Calculated properties

GGA-PBE gives CuZr (space group Cm) ((001)-plane biaxial strain: +0.75%) a volume of 17.7 Å³/atom.

r²SCAN+rVV10 gives ZnGeO2 (space group P4mm) (pressurized to 1 GPa) a volume of 13.8 Å³/atom.

GGA-PBE predicts that ordered SrHf0.5Zr0.5O3 (space group Amm2) (remark: doubtful: it includes the strain energy of another functional's geometry) has a formation energy of -3.32 eV/atom.

MS2 predicts that AlPb2NbO6 (space group Pmm2) has a calculated band gap of 1.79 eV.

PBE+D3(BJ) gives ordered NbSe1.5Te0.5 (space group P3m1) a formation energy of -0.75 eV/atom.

WC gives calcium boride (space group Pm-3m) a formation energy of -0.40 eV/atom. Measurements on it find a formation enthalpy of -28.6 kcal/mol (298 K).

GGA-PBEsol predicts that Cd2HgSTe2 (space group P3m1) has a volume of 30.9 Å³/atom.

PBE+D3 gives Sn6C5Ge (space group P3m1) (pressurized to 2 GPa) a density of states within about 0.4 eV of the Fermi level of 0.164 states/eV per atom.

GGA-PBEsol predicts that hafnium(IV) silicate (space group P-6m2) ((10-10)-plane biaxial strain: +1%) (remark: without LO-TO splitting) has a highest zone-center phonon frequency of 1150 cm-1. When unstrained HfSiO4 (I41/amd) is measured, the highest zone-centre phonon is 1022 cm⁻¹ (powder, Raman spectroscopy).

WC predicts that ordered Zr0.5Hf0.5GeSi (space group C2) ([001] axis strained uniaxially by -0.75%) has a calculated band gap of 0.00 eV.

LDA predicts that FeNi3GaAl3 (space group P4mm) has a density of states within about 0.2 eV of the Fermi level of 0.553 states/eV per atom.

GGA-PBE gives Zr6CN3 (space group R3) ([0001] axis strained uniaxially by +1.5%) a lattice constant a of 5.660 Å, a lattice constant c of 16.07 Å, a density of 6.720 g/cm³, a mean distance to the nearest neighbour of 2.283 Å, a shortest distance from Zr to its first shell of neighbours of 2.277 Å and a longest distance from Zr to its first shell of neighbours of 2.333 Å.

GGA-PBE predicts that In3P2Sb (space group P3m1) (+2% biaxial strain in the (0001) plane) has a volume of 30.6 Å³/atom.

PET-OMat-S (machine-learned potential) gives In2BSb3 (space group P-3m1) a formation energy of 0.37 eV/atom.

GGA-PBEsol predicts that TaGe (space group P6_3/mmc) (4 GPa, wurtzite starting geometry) has a volume of 20.8 Å³/atom.

SevenNet-l3i5 (machine-learned potential) gives alpha-quartz silicon(IV) oxide (space group P3_121) a volume of 13.4 Å³/atom. When it is measured, the volume is 12.56 Å³/atom (diffraction).

PET-OMat-S (machine-learned potential) predicts that Ba3Mg2Hf3Sb10 (space group Amm2) has a formation energy of -0.38 eV/atom.

GGA-PBEsol gives SnGeSeTe (space group P4mm) (+1.5% uniaxial strain along [100]) a lattice constant c of 6.147 Å, a density of 6.101 g/cm³, a mean distance to the nearest neighbour of 2.754 Å, a shortest distance from Te to its first shell of neighbours of 2.939 Å, a longest distance from Te to its first shell of neighbours of 3.122 Å and a mean transverse strain of -0.518 %.

GGA-PBE gives MgZnSnSiO6 (space group R3) a formation energy of -2.08 eV/atom.

GGA-PBEsol gives SnSi3O8 (space group Pmmm) (+2% biaxial strain in the (001) plane) a longest distance from Si to its first shell of neighbours of 1.946 Å and a strain normal to the (001) plane of -0.485 %.

HSEsol gives orthorhombic caesium lead bromide a calculated band gap of 3.64 eV.

SevenNet-l3i5 (machine-learned potential) predicts that Zn3Al2S6 (space group R3) has a formation energy of -0.93 eV/atom.

MACE-MPA-0 (machine-learned potential) gives BiTaO2Se2 (space group Cmmm) a shear modulus (Hill average) of 19.16 GPa and a Young's modulus (Hill average) of 53.60 GPa.

r²SCAN gives Ba3HfTi2O9 (space group Pmm2) a mean electron effective mass of 0.88 m_e.

GW (G0W0@PBE) gives ScBN2 (space group R3m) a calculated band gap of 3.54 eV.

GGA-PBE gives K2AgBi (space group Cmcm) a mean electron effective mass of 0.16 m_e.

MACE-MPA-0 (machine-learned potential) predicts that ordered In0.5GaAl0.5O3 (space group R3) has a lowest optical phonon at the zone centre (negative if imaginary) of 142.9 cm⁻¹.

PBE+D3(BJ) gives HfPdSe2Te2 (space group Pm) a density of 8.067 g/cm³, a mean distance to the nearest neighbour of 2.631 Å, a lattice constant a of 5.960 Å, a lattice constant b of 3.841 Å, a lattice constant c of 6.278 Å and a β of the conventional cell of 90.65 °.

GW (G0W0@PBE) gives SnGeS2 (space group Pmn21) (at 8 GPa) a calculated smallest direct gap of 1.126 eV.

GGA-PBE gives AgBaBi (space group P-6m2) (remark: without LO-TO splitting) a highest zone-center phonon frequency of 131 cm-1.

GGA-PBE predicts that PdCoSe2 (space group R-3m) ((0001)-plane biaxial strain: +1.2%) has a density of states within about 0.2 eV of the Fermi level of 0.916 states/eV per atom, a mean Fermi velocity of 2.404 10⁵ m/s, an energy relative to the unstrained cell of 1.802 meV/atom and a mean in-plane stress, positive in tension of 1.263 GPa.

GGA-PBE predicts that W2MoSi6 (space group C222) ([001] axis strained uniaxially by +1%) has an energy relative to the unstrained cell of 1.357 meV/atom and a uniaxial stress, positive in tension of 3.246 GPa.